NiIrSn (P6$_3$/mmc, hexagonal), (11$\bar{2}$0) surface
functional: DFT-r2SCAN
r2SCAN-calculated energy of nondissociative adsorption of H$_2$S: -0.57 eV

Na$_2$Zn$_5$S$_6$ (P$\bar{4}$m2, tetragonal)
functional: r2SCAN+rVV10
bulk modulus B: 68 GPa

Co$_3$SeS$_5$ (P2$_1$, monoclinic), double counting: fixed, kelvin: 600
functional: r2SCAN+DMFT at 600 K with a fixed double counting, paramagnetic
computed paramagnetic-phase band gap from dynamical mean-field theory: 0.0 eV

LaIn$_3$ (Pm$\bar{3}$m, cubic), (111) surface
functional: DFT-r2SCAN
surface formation energy: 0.74 J/m2

HgGa$_4$As$_4$S (R3m, rhombohedral)
functional: DFT-HSE06
computed VBM–CBM gap: 1.03 eV

Ti$_4$NbOs (C2/m, monoclinic), (010) surface
functional: DFT-r2SCAN
surface formation energy: 2.17 J/m2

BiB3O6 (Pca21)
functional: r2SCAN+rVV10
atomic volume: 8.7 A^3/atom
experiment: BiB3O6 (C2): volume 11.13 Å³/atom (diffraction)

fergusonite samarium niobate
functional: DFT-HSE06
remark: 4f levels left out
computed E$_g$ (direct): 5.35 eV
experiment: band gap 4.95 eV (monoclinic fergusonite, powder, UV-vis diffuse reflectance)

NH4InSeS (I212121)
functional: r2SCAN+rVV10
atomic volume: 16.1 A^3/atom

Cu$_{28}$Be$_3$Ge$_5$ (Cm, monoclinic)
functional: DFT-r2SCAN
atomic volume: 11.7 A^3/atom

MgTi$_3$V$_2$Si$_2$O$_{16}$ (C2/m, monoclinic)
functional: DFT-r2SCAN
ρ: 3.52 g/cm³
formation energy with respect to competing phases: 81 meV/atom
energy of cohesion: 6.24 eV atom⁻¹

Zr5CSb3 (Pnma)
functional: DFT-r2SCAN
elongation of the Wulff polyhedron: 1.3
flatness of the equilibrium crystal shape: 2.15
largest {hkl} Wulff area fraction: 51 %
average surface energy γ$_{avg}$ of the Wulff particle: 0.63 J/m2
energy of formation of a 5 nm nanocrystal: -0.526 eV atom⁻¹
sphericity of the Wulff shape: 0.79

BiInSn$_6$Te$_8$ (Fm$\bar{3}$m, cubic)
functional: DFT-r2SCAN
formation energy with respect to competing phases: 20 meV/atom
density of states at the Fermi level: 0.00 per eV per atom

AlB2-type ScZn$_2$
functional: DFT-r2SCAN
enthalpy of formation: -0.41 eV atom⁻¹

Ca3FeScSi3O12 (Ia-3)
functional: r2SCAN+U (on a learned potential's structures, which DFT didn't relax again where its forces were small, with any size correction from that potential's own relaxations)
hydrogen interstitial migration energy for three-dimensional diffusion: 0.7 eV

CoTa$_3$S$_6$ (P6$_3$22, hexagonal)
functional: DFT-r2SCAN
remark: the magnetic order is undecided
maximum local magnetic moment: 2.08 μB
volume magnetization μ$_{0M}$: 0.00 T
absolute DOS spin polarization at E$_F$: 0.00 %
energy gain of the FM state over the most stable alternative spin configuration: -4 meV per magnetic atom

Li$_4$Mn$_2$TiSnO$_8$ (P4$_1$22, tetragonal)
functional: r2SCAN+U
maximum local magnetic moment: 4.14 μB
volume magnetization μ$_{0M}$: 0.00 T
energy gain of the FM state over the most stable alternative spin configuration: -37 meV per magnetic atom

Mg$_{16}$Sb$_8$N$_{23}$H (P1, triclinic)
functional: r2SCANh
ρ: 4.35 g/cm³

Ba$_8$SnO$_6$ (I4/mmm, tetragonal)
functional: DFT-HSE06
computed VBM–CBM gap: 0.14 eV

LuHf$_2$Pt$_3$Sn$_2$Bi (C222$_1$, orthorhombic), (110) surface
functional: DFT-r2SCAN
surface formation energy: 1.61 J/m2

Ca$_2$Au$_3$Sb (Pmm2, orthorhombic)
functional: DFT-r2SCAN
ρ: 9.43 g/cm³
formation energy with respect to competing phases: 50 meV/atom
energy of cohesion: 3.62 eV atom⁻¹
density of states at the Fermi level: 0.35 per eV per atom

Ac2Se3 (Pnma)
functional: DFT-r2SCAN
atomic volume: 31.3 A^3/atom

NdPt$_3$Be$_2$ (P6/mmm, hexagonal)
functional: DFT-r2SCAN
enthalpy of formation: -1.03 eV atom⁻¹

Ta$_{10}$C$_9$ (C2/m, monoclinic)
functional: DFT-r2SCAN
ρ: 14.49 g/cm³
formation energy with respect to competing phases: 20 meV/atom
energy of cohesion: 8.48 eV atom⁻¹
density of states at the Fermi level: 0.29 per eV per atom

Ba$_3$WO$_6$ (tribarium tungstate) (Fm$\bar{3}$m, cubic)
functional: r2SCAN+rVV10
ρ: 6.69 g/cm³
formation energy with respect to competing phases: 117 meV/atom
energy of cohesion: 6.09 eV atom⁻¹

GaAlO$_3$ (Pna2$_1$, orthorhombic)
functional: DFT-HSE06
computed E$_g$ (direct): 5.45 eV
bandgap calculated with spin–orbit coupling (SOC): 5.45 eV
experiment: GaAlO3 (alloy, R-3c): band gap 6.45 eV (film, XPS energy-loss onset)

KSc$_5$S$_6$ (P$\bar{3}$m1, trigonal)
functional: DFT-r2SCAN
enthalpy of formation: -2.08 eV atom⁻¹

LiY4AlSi2 (I4/mcm)
functional: DFT-r2SCAN
bulk modulus B: 63 GPa

WB2S4 (P3m1), (11-20) surface
functional: r2SCAN+rVV10
surface formation energy: 1.74 J/m2

KAcMnWO$_6$ (R3, rhombohedral)
functional: DFT-r2SCAN
magnetization M: 0.00 Bohr magnetons per atom

LiHfSnP$_3$ (P$\bar{3}$m1, trigonal)
functional: r2SCAN+rVV10
ρ: 5.21 g/cm³
formation energy with respect to competing phases: 91 meV/atom
energy of cohesion: 4.37 eV atom⁻¹
density of states at the Fermi level: 0.07 per eV per atom

Sc6Nb21C26 (Fm-3m)
functional: DFT (LDA)
computed VBM–CBM gap: 0.00 eV